First-principles data

Bi₃SbTe₆ (space group #166); MACE-MPA-0+D3(BJ) (machine-learned potential); atomic volume 33 Å^3/atom
Ni₃CoSi₈ (space group #47), +1.12% shear deformation between [001] and [100]; RPBE; strain energy per atom 0.175 meV/atom; σ_shear 0.366 GPa
B2 MnPd (space group #221); DFT-PBEsol; atomic volume 14 Å^3/atom [experiment: volume 15.63 Å³/atom (diffraction)]
Hf2ZrS5Se (space group P3m1); r2SCAN+D3(BJ); atomic volume 23 Å^3/atom
AlInPAs (space group #160); DFT-PBEsol (remark: doubtful); static εr 13
Pb4GeCSn2 (space group Pm); DFT-PBEsol; atomic volume 27 Å^3/atom
GaTa (space group #123); DFT-PBE (remark: without LO-TO splitting); highest phonon wavenumber at q = 0 (without LO–TO splitting) 226 cm-1
NbFeTe₄ (space group #6), -1.5% equibiaxial strain in (001); rev-vdW-DF2; unit-cell parameter a 6.139 Å; lattice parameter b 3.584 Å; unit-cell edge length c 13.16 Å; volumetric mass density 7.561 g/cc; average nearest-neighbor distance ⟨dNN⟩ 2.651 Å; minimum first-shell coordination distance d_min of Fe 2.460 Å
zinc-blende ZnSe (space group #216), -2.25% equibiaxial strain in (110); PET-OMAD-S (machine-learned potential); atomic volume 22 Å^3/atom [experiment: unstrained ZnSe (F-43m): volume 22.76 Å³/atom (diffraction)]
HfN (space group P63/mmc); SevenNet-0 (machine-learned potential); formation enthalpy -1.8 eV per atom [experiment: HfN (NaCl type, Fm-3m): formation enthalpy -369.4 kJ/mol]
CIPSe, two-dimensional crystal, uniaxial ε = +1% along the shortest lattice translation; DFT-r2SCAN; ionization energy 5.2 eV
W₅Nb (space group #65), at 12 GPa; DFT-PBEsol; electronic DOS in a window of about ±0.2 eV centered on the Fermi energy 0.407 states/eV per atom